{"formula": "N2 V2 W1 Zr1", "sg": "P4mm", "xc": "GAM", "theoretical band gap [eV]": 0.0}
{"formula": "RuO2 (ruthenium(IV) oxide)", "sg": "P42/mnm", "case": "+6.75% shear strain between [100] and [001]", "xc": "OFR2", "reflectance at 589 nm [%]": 36.33, "refractive index at 589 nm": 0.710, "extinction coefficient at 589 nm": 1.239, "refractive index at 193 nm": 2.216, "extinction coefficient at 193 nm": 1.310}
{"formula": "Hg2 Si1 Te4", "sg": "P1", "xc": "PBEsol", "formation energy [eV per atom]": 0.0}
{"formula": "simple cubic arsenic", "xc": "vdW-DF2", "volume [Å³ per atom]": 24, "measured": "As (R-3m): volume = 21.53 Å³/atom (diffraction)"}
{"formula": "H3 Te2", "sg": "P1", "xc": "r²SCAN+D3(BJ)", "formation energy [eV per atom]": 0.2}
{"formula": "ordered CoGa0.8Al0.2", "sg": "P4/mmm", "case": "-1.5% uniaxial strain along [110]", "xc": "r²SCAN", "volume [Å³ per atom]": 11}
{"formula": "Fe7 Ni3", "sg": "C2/m", "case": "-1% uniaxial strain along [001]", "xc": "HISS", "remark": "doubtful: the cells may be in different spin or electronic states, so their differences needn't come from the stated change", "density of states within about 0.2 eV of the Fermi level [states/eV per atom]": 0.283, "spin polarisation near the Fermi level [%]": -28.90, "largest spin moment on one atom [μB]": 3.160}
{"formula": "hcp copper", "sg": "P63/mmc", "xc": "HSE06", "density of states within about 0.2 eV of the Fermi level [states/eV per atom]": 0.245, "mean Fermi velocity [10⁵ m/s]": 13.39, "energy relative to the fcc structure [meV/atom]": 10.89}